First-principles data

- B2 CoGa (space group Pm-3m), at 5 GPa: HISS mean atomic volume 11.0 Å³/atom; vs expt.: CoGa (Pm-3m) at ambient pressure: volume 11.98 Å³/atom (diffraction)
- W₂Mo₂S₂Te₅Se (space group Cm, #8): HSE06+D3 mean atomic volume 23.0 Å³/atom
- NbZrB₂ (space group Amm2, #38): vdW-DF-cx mean atomic volume 12.3 Å³/atom
- Zn₂SnSe₄ (space group I4̄, #82): DFT (PBEsol) mean atomic volume 24.8 Å³/atom
- Ca₂IrPtO₆ (space group P3̄m1, #164): MACE-MPA-0 (machine-learned potential) mean atomic volume 13.5 Å³/atom
- Cs₂VI₅Br (space group I4mm, #107): hybrid DFT (HSE06) mean atomic volume 43.6 Å³/atom
- TiClI3 (space group P63mc): r2SCAN+D3(BJ) (remark: doubtful: two programs disagree under rev-vdW-DF2) mean atomic volume 41.1 Å³/atom
- PbHg₃SSe₃ (space group P3m1, #156), -1.5% biaxial strain parallel to (0001): PET-MAD-S 1.6+D3(BJ) (machine-learned potential) mean atomic volume 30.0 Å³/atom
- Ca₄Sb₂S (space group I4̄2d, #122), -0.5% biaxial strain parallel to (001): DFT (PBEsol) mean atomic volume 27.2 Å³/atom
- Cu₄Cd₂HfSnS₈ (space group Amm2, #38), uniaxial strain ε = +0.8% along [100]: DFT (PBEsol) mean atomic volume 20.7 Å³/atom
- PbGe₃C₂ (space group P3m1, #156): MS0 mean atomic volume 17.8 Å³/atom
- BaMg₂Si₂O₇ (space group C2/c, #15), uniaxial strain ε = +2% along [100]: rigid-ion Morse (force field) mean atomic volume 13.5 Å³/atom; vs expt.: unstrained BaMg2Si2O7 (C2/c): volume 13.19 Å³/atom (diffraction)
- MnRu2Li (space group R-3m), at 6 GPa: DFT (PBEsol) mean atomic volume 11.5 Å³/atom
- Sr₂HfPtO₆ (space group Fm3̄m, #225), at 10 GPa: MACE-MPA-0 (machine-learned potential) mean atomic volume 12.7 Å³/atom
- MnAu₃ (space group I4/mmm, #139): DFT (r2SCAN) (remark: not the ground state) mean atomic volume 17.0 Å³/atom
- GeSi₁₃ (space group Cm, #8): DFT (PBEsol) mean atomic volume 20.3 Å³/atom
- Ti₅Se₄ (space group I4/m, #87): DFT (PBEsol) mean atomic volume 17.5 Å³/atom
- TaWNb₂Si₄P₄ (space group I4mm, #107): DFT (r2SCAN) mean atomic volume 14.9 Å³/atom
- PdAu₆In₂ (space group C2/m, #12): DFT (PBEsol) mean atomic volume 17.6 Å³/atom
- CrAg₃ (space group I4/mmm, #139): mBEEF mean atomic volume 17.0 Å³/atom
- MnTeS₂ (space group R3̄m, #166): DFT (LDA) mean atomic volume 18.5 Å³/atom
- Hf₂RuPdP₂ (space group Fdd2, #43): DFT (r2SCAN) mean atomic volume 17.6 Å³/atom
- nickel oxide (NiO) (space group R3̄m, #166), uniaxial strain ε = -0.75% along [11̄00]: PBEsol+U mean atomic volume 8.6 Å³/atom; vs expt.: unstrained NiO (Fm-3m): volume 9.08 Å³/atom (diffraction)
- YCuZnIn₂ (space group I4mm, #107): PET-OMat-S (machine-learned potential) mean atomic volume 21.1 Å³/atom
- monoclinic Nb6C5 (space group C2/m): SevenNet-l3i5 (machine-learned potential) mean atomic volume 12.4 Å³/atom; vs expt.: volume 12.00 Å³/atom (diffraction)
- sodium bismuth sulfide (NaBiS₂) (space group R3m, #160): DFT (r2SCAN) mean atomic volume 24.4 Å³/atom
- FeGa2 (space group Fddd): DFT (PBEsol) mean atomic volume 13.0 Å³/atom
- LaAgAuGa2 (space group P4/nmm): r2SCAN+rVV10 mean atomic volume 20.7 Å³/atom
- RaCr₂Bi₂ (space group I4/mmm, #139): DFT (PBEsol) mean atomic volume 28.1 Å³/atom
- Zr2InC MAX phase (space group P63/mmc): r2SCAN+SOC mean atomic volume 18.4 Å³/atom
- tin diselenide (SnSe₂) (space group P6₃/mmc, #194): DFT (LDA) mean atomic volume 23.6 Å³/atom; vs expt.: SnSe2 (P-3m1): volume 25.73 Å³/atom (diffraction)
- cobalt diselenide (CoSe₂) (space group C2/m, #12): hybrid DFT (HSE06) mean atomic volume 16.9 Å³/atom; vs expt.: CoSe2 (Pa-3): volume 16.76 Å³/atom (diffraction)